Computed values

[r2SCAN+rVV10] Nb1 Se6 W2 [Cm, #8]: average volume per atom = 21.0 Å3/atom
[WC] MgZn2O3 [P-3m1]: average volume per atom = 9.6 Å3/atom
[SevenNet-l3i5 (machine-learned potential)] Mn3Pb3Se5Te [P3m1]: average volume per atom = 25.9 Å3/atom
[SevenNet-0 (machine-learned potential)] Cl6 Ga1 Sb1 [R-3, #148]: average volume per atom = 26.7 Å3/atom [experimental value: Cl6 Ga1 Sb1 (P21/c): volume 29.48 Å³/atom (diffraction)]
[HSE06+D3] SiCl4 [I-43m]: average volume per atom = 36.7 Å3/atom
[r2SCAN meta-GGA] Hg2 Mg1 Te4 Zn1 [R3m, #160], R3m configuration, 40% heteroatomic pairs: average volume per atom = 33.3 Å3/atom
[r2SCAN+rVV10] Se8 Te3 W1 [R-3m, #166]: average volume per atom = 27.3 Å3/atom
[r2SCAN meta-GGA] As1 Bi1 La2 [P4/mmm, #123]: average volume per atom = 33.4 Å3/atom
[EAM (force field)] Co4 Fe3 Ni5 [Pmm2, #25], biaxially strained by +1.5% in the (001) plane: average volume per atom = 11.2 Å3/atom
[N12] Ag1 Cu1 In2 S4 [I-42m, #121]: average volume per atom = 22.3 Å3/atom
[r2SCAN meta-GGA] BaCa2Zn2Ga2 [R-3m]: average volume per atom = 26.9 Å3/atom
[HSE06 hybrid DFT] Au1 V2 [C2/m, #12], biaxially strained by -0.5% in the (100) plane: average volume per atom = 14.4 Å3/atom